Computed values

- ZrSiO4 [I-4m2]: rMS-RPBEl mean atomic volume 23.7 A^3/atom [experimental value: ZrSiO4 (I41/amd): volume = 10.91 Å³/atom (diffraction)]
- ZrIrIn5 [P4/mmm]: PET-MAD-S 1.6 (machine-learned potential) mean atomic volume 21.9 A^3/atom
- NiAuIn4 [P4/mmm]: GGA-PBEsol mean atomic volume 21.1 A^3/atom
- ordered W0.5Mo0.5Si [P-6m2]: r²SCAN mean atomic volume 14.8 A^3/atom
- CoNiGaHg [Pmmm]: MACE-MPA-0 (machine-learned potential) (remark: doubtful: it relaxed to a cell whose proportions differ from the given one's by over 8%) mean atomic volume 14.2 A^3/atom
- Ga3GeCN3 [Pm], at 4.5 GPa: BEEF-vdW mean atomic volume 11.7 A^3/atom
- TiSiC2 [P-4m2], under uniaxial strain of -0.5% in the [110] direction: LDA mean atomic volume 11.4 A^3/atom
- Ni2In-type CaH2 [P6_3/mmc], relaxed from P63/mmc: TPSS mean atomic volume 10.9 A^3/atom [experimental value: CaH2 (Pnma): volume = 11.98 Å³/atom (diffraction)]
- PdNb2S4Se2 [C2/m], -1% uniaxial strain along [010]: r2SCAN+D3(BJ) mean atomic volume 20.0 A^3/atom
- RbBrF6 [R-3m], (10-10) biaxial strain, ε = +3%: r2SCAN+D3(BJ)-ATM mean atomic volume 16.9 A^3/atom
- GaAl2N3 [I-4m2]: GGA-PBEsol mean atomic volume 10.8 A^3/atom
- Mo2Au [Fmmm]: EAM (force field) (remark: doubtful: it relaxed to a cell whose proportions differ from the given one's by over 8%) mean atomic volume 16.3 A^3/atom
- TiRh3 [Pm-3m], +1.5% uniaxial strain along [001]: rSCAN mean atomic volume 14.0 A^3/atom [experimental value: unstrained TiRh3 (Pm-3m): volume = 13.96 Å³/atom (diffraction)]
- Ba2SrSc4O9 [R-3m]: LDA mean atomic volume 13.5 A^3/atom
- ZrCoBi [F-43m], under uniaxial strain of -1% in the [110] direction: r²SCAN mean atomic volume 19.6 A^3/atom
- MgAgCl3 [R-3]: r²SCAN mean atomic volume 22.3 A^3/atom